Computed values

formula, symmetry, measured, method, result
MgFeV2O8, P-1, -, r2SCAN+U, bulk modulus 81 GPa
Na3SbO, C2/m, -, r2SCAN+rVV10, formation energy -1.05 eV per atom
Ir3La3CsSi10, Cmcm, -, r2SCAN, magnetic moment 0.00 μB per atom
AlZnHgCuTe4, I-4, -, r2SCAN+rVV10, calculated band gap 1.06 eV
ReNa2O4, Fd-3m, -, r2SCAN, formation energy -1.85 eV per atom
ScCsTe2, I4/mcm, -, r2SCAN, shear modulus 9 GPa; Young's modulus 22 GPa
Ca2Ge7O16(001), P-4b2, -, r2SCAN, surface energy 1.29 J/m²
ScH2I, P-3m1, -, r2SCAN, shear modulus 19 GPa; Young's modulus 46 GPa
geikielite (magnesium metatitanate), -, density = 3.91 g/cm³ (hexagonal), r2SCAN, density 3.90 g/cm³; energy above competing phases -20 meV/atom; cohesive energy 6.22 eV/atom
Hf3N4 (hafnium(IV) nitride), Imma, "Hf3N4 (I-43d): band gap = 2.05 eV (soft X-ray absorption and emission spectroscopy); Hf3N4 (cubic (c-Hf3N4), I-43d): band gap = 1.8 eV", PBEsol, calculated least direct gap 0.98 eV; calculated band gap with spin-orbit coupling 0.83 eV
Hf3O5F2, P-1, -, r2SCAN, magnetic moment 0.00 μB per atom
GeSi2O6, C2, -, r2SCAN+rVV10, formation energy -2.62 eV per atom